UPt3 (P63/mmc): theory against experiment

Debye temperature
- calculated, r2SCAN: 192 K
- experiment: 217 K (single crystal, from elastic constants, from ultrasonic sound velocities)

Volume
- calculated, r2SCAN: 17.83 Å³/atom
- calculated, PBEsol: 17.27 Å³/atom
- calculated, PET-OMat-S (machine-learned potential): 17.97 Å³/atom
- calculated, SevenNet-0 (machine-learned potential): 18.06 Å³/atom
- calculated, PBE: 18.02 Å³/atom
- calculated, LDA: 16.94 Å³/atom
- experiment: 17.62 Å³/atom (diffraction)

C12
- calculated, r2SCAN: 162 GPa
- experiment: 144 GPa (hexagonal, single crystal, 300 K, resonant ultrasound spectroscopy)
- experiment: 142.1 GPa (hexagonal, single crystal, 300 K, pulse echo)

Bulk modulus
- calculated, r2SCAN: 205 GPa
- calculated, PBEsol: 226 GPa
- experiment: 208.1 GPa

Density
- calculated, PBE: 18.97 g/cm³
- calculated, r2SCAN: 19.17 g/cm³
- calculated, PBEsol: 19.79 g/cm³
- experiment: 19.4 g/cm³ (hexagonal)
- experiment: 19.43 g/cm³ (DO19 type, X-ray density, X-ray diffraction)

Lattice constant a
- calculated, PBEsol: 5.67 Å
- experiment: 5.754 Å
- experiment: 5.764 Å (hexagonal MgCd3-type)
- experiment: 5.752 Å (D0_19)
- experiment: 5.76 Å (MgCd3 type)

Band gap
- calculated, r2SCAN-L: 0.00 eV
- calculated, optB86b-vdW+SOC: 0.00 eV
- calculated, mBEEF: 0.00 eV
- calculated, r2SCAN: 0.00 eV
- calculated, HISS: 0.00 eV
- calculated, PBE: 0.00 eV
- calculated, LDA: 0.00 eV
- calculated, PBEsol: 0.00 eV
- calculated, MVS: 0.00 eV
- calculated, rVV10: 0.00 eV
- calculated, HSE06: 0.00 eV
- experiment: 0 eV (a metal, no gap)